First-principles data

Crystal  Space group  Case  Theory  Remark  Result  measured
hexagonal barium fluoride  P6_3/mmc, hexagonal  pressure: 8 GPa  DFT (r2SCAN)  -  lattice constant a 4.316 Å; lattice constant c 5.634 Å; density 6.405 g/cm³; mean distance to the nearest neighbour 2.600 Å; shortest distance from Ba to its first shell of neighbours 2.492 Å; longest distance from Ba to its first shell of neighbours 2.492 Å  BaF2 (fluorite, Fm-3m) at ambient pressure: density 4.89 g/cm³ (single crystal)
hexagonal boron monosulfide  P6_3/mmc, hexagonal  -  hybrid DFT (HSE06)  -  calculated band gap 0.00 eV  BS (rhombohedral layered r-BS, R-3m): band gap 3.1 eV (powder, 300 K, UV-visible absorption spectroscopy)
O  P41212  at 4 GPa  rVV10  doubtful  lattice constant a 3.561 Å; lattice constant c 8.242 Å; mean distance to the nearest neighbour 1.226 Å; shortest distance from O to its first shell of neighbours 1.226 Å; longest distance from O to its first shell of neighbours 1.226 Å; change in volume -25.91 %  -
tetragonal Al2 Co2 Ir1 Mn2 Pt1  P-4m2, tetragonal  -  HSEsol  -  density of states within about 0.2 eV of the Fermi level 0.323 states/eV per atom; spin polarisation near the Fermi level -18.63 %; largest spin moment on one atom 3.858 μB  -
hexagonal Cs1 Na1 Pd1 Si2  P-6m2, hexagonal  -  HSE12  -  calculated band gap 1.03 eV  -
1T-Lu2CCl2  -  -  r2SCAN+D3(BJ)  -  mean electron mass 0.44 electron masses  -
Pt3Ni4  R3  -  PET-OMat-S (machine-learned potential)  -  elastic constant C44 62.53 GPa; Poisson's ratio (Hill average) 0.343; longitudinal speed of sound in a polycrystal 4.556 km/s; transverse speed of sound in a polycrystal 2.228 km/s; elastic Debye temperature 316.5 K  -
trigonal Ge6 S1 Se4 Te1  P3m1, trigonal  -  DFT (r2SCAN)  -  energy of formation -0.14 eV per atom  -
monoclinic C6H2Cl2O4  P2_1/c, monoclinic  pressure: 1.5 GPa  DSH  -  calculated smallest direct gap 2.997 eV  -
tetragonal ordered Hf0.75Zr0.25O2  I-42m, tetragonal  biaxially strained by +1% in the (001) plane  DFT (r2SCAN)  -  energy relative to the unstrained cell 4.114 meV/atom; mean in-plane stress, positive in tension 5.836 GPa  -
rhombohedral Al6 In1 P6 Sb1  R3m, rhombohedral  -  PET-OMAD-S (machine-learned potential)  -  lowest optical phonon at the zone centre (negative if imaginary) 37.37 cm⁻¹  -
rhombohedral Br2 S1 Sn2  R-3m, rhombohedral  -  rev-vdW-DF2  -  mean electron mass 0.27 electron masses  -
hexagonal Al1 As1 Ba6 Sb1  P-6, hexagonal  -  DFT (r2SCAN)  -  volume 41.1 Å³ per atom  -
tetragonal Sb1 V1 Zr1  I4/mmm, tetragonal  -  rSCAN  -  volume 19.5 Å³ per atom  -
triclinic Al3 In1 La4 O12  P-1, triclinic  -  hybrid DFT (HSE06)  -  calculated smallest direct gap 5.887 eV  -
monoclinic Ga4 S1 Se1 Te2  Pm, monoclinic  +2% uniaxial deformation along [010]  vdW-DF-cx  doubtful: the cells may differ in a second way, such as a distortion that only some of them made, so their differences needn't come from the stated change  calculated band gap 0.36 eV  -
tetragonal carbon disulfide  P4_2/mnm, tetragonal  -  r2SCAN+D3(BJ)  doubtful: two programs disagree under rVV10  Poisson's ratio (Hill average) 0.330  -
rhombohedral Co1 Ru3 Sc2  R-3m, rhombohedral  +2% [0001] uniaxial strain, lateral dimensions fixed  DFT-PBEsol  -  density of states within about 0.2 eV of the Fermi level 0.945 states/eV per atom; spin polarisation near the Fermi level -24.31 %; largest spin moment on one atom 0.540 μB; magnetocrystalline anisotropy (positive for an easy axis) 0.032 meV/atom; magnetocrystalline anisotropy per volume (positive for an easy axis) 0.327 MJ/m³; orbital moment of the most magnetic element 0.064 μB  -
hexagonal Al1 C2 Si1 Ti4  P-6m2, hexagonal  -  AM05  -  density of states within about 0.2 eV of the Fermi level 0.387 states/eV per atom  -
tetragonal Mn4 Mo5 V1  P4/mmm, tetragonal  -  DFT (r2SCAN)  doubtful: a missing or small moment may come from starting with too little spin, or none  bulk modulus 272 GPa  -
cubic C4 Ta3 V1  Pm-3m, cubic  +1.6% [001] uniaxial strain, lateral dimensions fixed  TASK  -  density of states within about 0.2 eV of the Fermi level 0.434 states/eV per atom  -
Ti6In2N  P-3m1  -  DFT-PBEsol  without LO-TO splitting  top optical phonon 575 cm⁻¹  -
orthorhombic N1 Zn1 Zr2  Cmcm, orthorhombic  -  DFT (r2SCAN)  -  volume 15.6 Å³ per atom  -
tetragonal Na2 Se4 Sn1 Zn1  I-42m, tetragonal  pressure: 2 GPa  GW (G0W0 from r2SCAN)  -  calculated smallest direct gap 3.147 eV  -
orthorhombic Co1 Fe5 Mn1 Pt1  Amm2, orthorhombic  pressure: 7.5 GPa  DFT-PBEsol  -  density of states within about 0.2 eV of the Fermi level 0.872 states/eV per atom; spin polarisation near the Fermi level 10.47 %; largest spin moment on one atom 2.665 μB  -
wolframite-type nickel molybdate  -  pressure: 5 GPa  hybrid DFT (HSE06)  -  largest spin moment on one atom 1.718 μB  NiMoO4 (C2/m) at ambient pressure: ordered moment 1.62 μB (for Ni, 1.5 K, neutron powder diffraction)
tetragonal Br5 Cs2 Hf1 I1  I4mm, tetragonal  biaxially strained by +1% in the (110) plane  LAK  -  hole mass (harmonic mean over directions) 1.092 m_e  -
orthorhombic Ni5 Ru1 Si6  Pmm2, orthorhombic  -  PET-OMat-S (machine-learned potential)  doubtful: it relaxed to a cell whose proportions differ from the given one's by over 8%  energy of formation -0.47 eV per atom  -
orthorhombic Na2 Ni1 O2  Immm, orthorhombic  biaxially strained by -1.5% in the (100) plane  MACE-MPA-0 (machine-learned potential)  -  energy relative to the unstrained cell 2.364 meV/atom; mean in-plane stress, positive in tension -1.915 GPa  -
orthorhombic Cd3 S1 Se4 Zn2  Imm2, orthorhombic  -  DFT-PBEsol  -  mean electron mass 0.08 electron masses  -
KO3I  P21/m  -  DFT-PBEsol  -  static permittivity 7.1  static permittivity 16.9 (monoclinic, at 2 MHz)
rhombohedral Cd3 Se4 Te1 Zn2  R3m, rhombohedral  -  hybrid DFT (HSE06)  -  calculated band gap 0.74 eV  -